Computed values

InAl4PSb4 [I-4], at 1 GPa
functional: r2SCAN
atomic volume: 27.9 Å³/atom

GeSn [Amm2], -0.5% strain applied along the [100] axis
functional: PET-OMAD-S (machine-learned potential)
atomic volume: 22.7 Å³/atom

C$_{12}$H$_{4}$N$_{4}$S$_{3}$ [Pna2$_{1}$], at a pressure of 3 GPa
functional: rVV10
remark: without LO-TO splitting
top zone-centre optical mode: 3162 cm^-1

Cu$_{4}$Hf$_{3}$Ta [P4/mmm]
functional: LDA
N(E) within ~0.2 eV of E$_{F}$: 1.142 states/eV per atom

Rb$_{3}$S$_{4}$Ta [I$\bar{4}$3m], fixed Rb$_{3}$TaSe$_{4}$ cell
functional: HSE06
theoretical E$_{g}$^dir: 3.589 eV
hole conductivity effective mass (directional harmonic mean): 1.831 m_e

AlHf$_{2}$Zn [Pmmm]
functional: LDA
N(E) within ~0.2 eV of E$_{F}$: 0.671 states/eV per atom
mean carrier speed at the Fermi energy: 3.733 10⁵ m/s

Cu2GaAlO4 [P-3m1], +0.8% biaxial strain in the (0001) plane
functional: LDA
total energy per atom referenced to zero strain: 1.289 meV atom⁻¹
half-trace of the in-plane stress tensor (compression negative): 2.517 GPa

Co$_{4}$Fe$_{4}$MnNi [P4mm], +1.5% strain applied along the [110] axis
functional: PBEsol
mean transverse strain ε$_{trans}$: -0.561 %

BiO$_{6}$SbSc$_{2}$ [R3]
functional: AM05
theoretical bandgap energy: 3.15 eV

Mg$_{2}$NiPt$_{9}$ [P4/mmm]
functional: TM
N(E) within ~0.4 eV of E$_{F}$: 0.951 states/eV per atom

AgAlZr [Imma]
functional: PBEsol
atomic volume: 17.8 Å³/atom

pyrite-type O$_{2}$Zn, +1.5% strain applied along the [111] axis
functional: PBEsol
total energy per atom referenced to zero strain: 1.097 meV atom⁻¹
uniaxial stress (tension positive): 2.717 GPa

Co$_{3}$Ge$_{2}$S$_{2}$ [R$\bar{3}$m], +4.5% shear, axes [0001] and [1$\bar{1}$00]
functional: PBEsol
N(E) within ~0.2 eV of E$_{F}$: 0.639 states/eV per atom
electron spin polarization in an energy window around E$_{F}$: 12.32 %
maximum spin magnetic moment on a single atom: 0.141 μ_B
total energy per atom referenced to zero strain: 6.403 meV atom⁻¹
shear stress: 3.399 GPa

Au$_{3}$GeSr [P4/nmm]
functional: PBEsol+D3(BJ)
theoretical bandgap energy: 0.00 eV

O$_{2}$Sn [Fd$\bar{3}$m]
functional: r2SCAN
atomic volume: 14.9 Å³/atom
experiment: O2Sn (P42/mnm): volume 11.91 Å³/atom (diffraction)

Al$_{3}$MoTi$_{2}$ [Cmmm]
functional: PET-OMat-S (machine-learned potential)
remark: without LO-TO splitting
top zone-centre optical mode: 329 cm^-1

In2Al3AsSb4 [R3m], on the lattice of In2Ga3AsSb4
functional: HSE06
theoretical E$_{g}$^dir: 0.558 eV

Cu$_{2}$GaInO$_{4}$ [P$\bar{6}$m2]
functional: r2SCAN
formation energy from the elements: -1.36 eV per atom

Cu$_{4}$ScZr$_{3}$ [I4/mmm], ordering with I4/mmm symmetry, 50% of pairs unlike
functional: PBEsol
atomic volume: 16.7 Å³/atom

Br$_{6}$Pb$_{2}$Sr [R$\bar{3}$m], fixed CaPb$_{2}$Br$_{6}$ cell
functional: rVV10
electron effective mass m*: 0.39 m_e

zinc-blende BeTe, +6.75% shear, axes [110] and [001]
functional: HSE06
avg. NN distance r$_{NN}$: 2.399 Å
min. Te–1NN distance: 2.399 Å
largest Te–ligand distance in the first coordination shell: 2.483 Å

K$_{3}$Nb$_{2}$S$_{11}$ [C2/c]
functional: PET-OMAD-S (machine-learned potential)
atomic volume: 25.8 Å³/atom
experiment: volume 26.06 Å³/atom (diffraction)

Ag2CuSiO4 [I-4]
functional: LDA
N(E) within ~0.2 eV of E$_{F}$: 0.720 states/eV per atom
electron spin polarization in an energy window around E$_{F}$: -71.44 %
maximum spin magnetic moment on a single atom: 0.472 μ_B

NbS$_{2}$Se$_{2}$Sn [P$\bar{3}$m1]
functional: vdW-DF
remark: doubtful: it includes the strain energy of another functional's geometry
formation energy from the elements: -0.63 eV per atom

Ba$_{2}$PbSrTe$_{4}$ [P2/m]
functional: WC
formation energy from the elements: -1.49 eV per atom

AlIrO$_{4}$ [I4$_{1}$md], uniaxial ε_[110] = +2%, ε$_{⊥}$ = 0
functional: PBEsol
N(E) within ~0.4 eV of E$_{F}$: 0.357 states/eV per atom
total energy per atom referenced to zero strain: 3.605 meV atom⁻¹
uniaxial stress (tension positive): 6.394 GPa

Cd$_{5}$S$_{4}$Te [I$\bar{4}$]
functional: PBEsol
atomic volume: 26.4 Å³/atom

CaSbTe$_{3}$ [R$\bar{3}$]
functional: r2SCAN+D3(BJ)
mass density: 4.964 g/cm³
avg. NN distance r$_{NN}$: 2.816 Å
lattice parameter a: 7.493 Å
unit cell dimension c: 22.48 Å
average Te-site bond length (first coordination sphere): 2.719 Å

LuNO$_{2}$Ti [Imma]
functional: vdW-DF-C09
remark: doubtful: the gap is so narrow that the bands may be inverted
hole conductivity effective mass (directional harmonic mean): 0.235 m_e

AuGa$_{2}$LaRh [P4/nmm]
functional: rVV10
atomic volume: 20.8 Å³/atom

hcp Ru, +2.25% shear, axes [1$\bar{1}$00] and [0001]
functional: GFN1-xTB (tight binding)
total energy per atom referenced to zero strain: 3.095 meV atom⁻¹
shear stress: 3.034 GPa

cubic Ag$_{3}$O$_{4}$P, under biaxial strain of +0.75% in the (001) plane
functional: HSE06
atomic volume: 14.0 Å³/atom
experiment: unstrained Ag3O4P (P-43n): volume 13.68 Å³/atom (diffraction)